## Cd₂OTe (Pnma)
r2SCAN meta-GGA results
volume per atom: 22.7 Å^3/atom

## BeZnSeTe (P3m1)
PET-OMat-S (machine-learned potential) results
remark: without LO-TO splitting
maximum zone-center phonon frequency (no LO-TO splitting): 494 1/cm

## Tl₃SO₄F (P-43m), on the lattice of Cs3SO4F
HSE06 hybrid DFT results
mean nearest-neighbour distance: 2.149 Å
⟨d_NN⟩ (Tl site, 6-fold coordination): 3.081 Å

## Ti2RuZn (P4/mmm)
HSE06 hybrid DFT results
E_form: -0.56 eV atom⁻¹

## ZnCd3O4 (Pmmm)
DFT (PBEsol) results
remark: without LO-TO splitting
maximum zone-center phonon frequency (no LO-TO splitting): 464 1/cm

## HBr phase III (Cmc21), at 0.5 GPa
SCAN0 results
theoretical minimum direct band gap: 6.989 eV

## intermetallic TiNi₃Pt (Cm)
DFT (PBEsol) results
density of electronic states g(E) within roughly 0.4 eV on either side of the Fermi level: 1.238 states/eV per atom
modulus of rigidity (Hill average): 78.84 GPa
isotropic Young's modulus in the Voigt–Reuss–Hill (VRH) scheme: 211.8 GPa
highest Γ-point phonon frequency of the simulation cell: 245.1 1/cm
E_mix (ref. TiNi₄ and TiPt₄, both I4/m): -45.00 meV atom⁻¹
polycrystalline Poisson's ratio ν (Hill average): 0.343

## B2 AuMg (Pm-3m)
r²SCAN+SOC results
theoretical band-gap energy: 0.00 eV

## intermetallic SrAl₄ (I4/mmm)
HSE06 hybrid DFT results
E_form: -0.01 eV atom⁻¹

## 2H-tungsten disulphide (P6₃/mmc), +1% biaxial strain in the (0001) plane
rev-vdW-DF2 results
softest optical mode frequency at q = 0 (negative if unstable): 26.23 1/cm
orientation-averaged phonon thermal conductivity at 300 K: 117.3 W/m·K
phonon thermal conductivity κ_ph in the plane normal to c at 300 K: 174.4 W/m·K
κ_L,c(300 K): 3.169 W/m·K
κ_l,avg (300 K, no isotope scattering): 163.2 W/m·K
experimental value: unstrained WS2 (P63/mmc): thermal conductivity = 53 W/(m K) (bilayer), thermal conductivity = 124 W/(m K) (in the basal plane, 295 K), thermal conductivity = 2.9 W/(m K) (along c, 295 K, frequency-domain thermoreflectance)

## intermetallic MnPd₂Pb (Fm-3m)
r2SCAN meta-GGA results
volume per atom: 17.3 Å^3/atom

## intermetallic TaRuRhNi (Pmmm)
MACE-MPA-0 (machine-learned potential) results
volume per atom: 14.1 Å^3/atom

## CsPbCO₃F (P-6m2), +1% biaxial strain in the (0001) plane
r2SCAN meta-GGA results
ΔE vs. the undeformed cell: 1.069 meV atom⁻¹
average of the two in-plane principal stresses (tension taken as positive): 0.929 GPa

## InGaS₂Se (Cmc2₁)
SevenNet-0+D3(BJ) (machine-learned potential) results
bulk modulus: 33 GPa

## Cs₅F₄Cl (C2/m), +2.25% shear strain between [100] and [010]
DFT (PBEsol) results
ΔE vs. the undeformed cell: 0.615 meV atom⁻¹
τ: 0.301 GPa

## TiCr₂SiC₄ (P3m1)
SevenNet-0 (machine-learned potential) results
remark: doubtful: it relaxed to a cell whose proportions differ from the given one's by over 8%; without LO-TO splitting
maximum zone-center phonon frequency (no LO-TO splitting): 851 1/cm